First-principles data

Formula  Symmetry  System  Functional  Remark  Result  experiment
AgCu3Ni2Sn2  Amm2  at 4 GPa  DFT (PBE)  -  first-shell Cu bond distance (max.) 2.906 Å; volume change -3.101 %  -
disilver telluride  Cmce  -  WC  -  density of electronic states g(E) within roughly 0.2 eV on either side of the Fermi level 0.114 states/eV per atom  -
CoPt₃Cu₃  Imm2  -  DFT (PBEsol)  -  first-shell Co bond distance (max.) 2.664 Å  -
Pd₃Sn  P6̄m2  -  DFT (PBE)  -  average volume per atom 18 Å^3/atom  Pd3Sn (Pm-3m): volume = 15.61 Å³/atom (diffraction)
La2BiAlO6  P4/mmm  -  DFT (PBEsol)  doubtful  density of electronic states g(E) within roughly 0.2 eV on either side of the Fermi level 0.349 states/eV per atom  -
GaGe2InTe5  P3m1  -  rev-vdW-DF2  -  average volume per atom 28 Å^3/atom  -
GaAl₅N₃P₃  P3m1  -  DFT (r2SCAN)  -  c44 60.02 GPa; Hill-averaged Poisson ratio 0.266; theoretical Vickers hardness (Hv, empirical model) 10.26 GPa; longitudinal wave speed cL in a polycrystal 8.234 km s⁻¹; transverse elastic wave velocity in the polycrystal 4.651 km s⁻¹; Debye temperature (elastic) 625.0 K  -
HfNiGeSi  Pmn21  +2.4% biaxial strain in the (010) plane  DFT (PBEsol)  -  unit-cell parameter a 3.972 Å; unit-cell edge length b 5.572 Å; lattice parameter c 5.416 Å; density 9.361 g/cm3; mean distance to the closest neighbouring atom 2.467 Å; shortest Ni nearest-neighbour distance 2.359 Å  -
diamond-cubic germanium  Fd3̄m  -  DFT-LDA  -  average volume per atom 22 Å^3/atom  volume = 22.64 Å³/atom (298 K, diffraction)
Mn₂AuPd  Pmmm  -  LDA (VWN)  -  density of electronic states g(E) within roughly 0.4 eV on either side of the Fermi level 0.532 states/eV per atom; maximum local spin moment 3.572 μB  -
In₂BN₃  P3m1  -  HSE06@PBE  -  computed smallest valence-to-conduction band gap at the same k-point 1.166 eV  -
α-lithium metagallate  -  -  PBEsol+D3(BJ)  -  electron band mass 0.40 m0  -
cubic perovskite caesium cadmium fluoride  -  (001) in-plane biaxial strain of +2%  SevenNet-0 (machine-learned potential)  -  energy relative to the unstrained structure 4.576 meV atom⁻¹; avg. in-plane stress (+ = tension) 1.849 GPa  -
Ge₂InSbTe₅  P3̄m1  -  rev-vdW-DF2  -  density of electronic states g(E) within roughly 0.4 eV on either side of the Fermi level 0.234 states/eV per atom  -
Sc4InN5  C2/m  -1.6% biaxial strain in the (001) plane  PET-MAD-S 1.6 (machine-learned potential)  -  average volume per atom 11 Å^3/atom  -
TaSbO5  Pm  -  DFT (r2SCAN)  -  computed smallest valence-to-conduction band gap at the same k-point 2.217 eV  -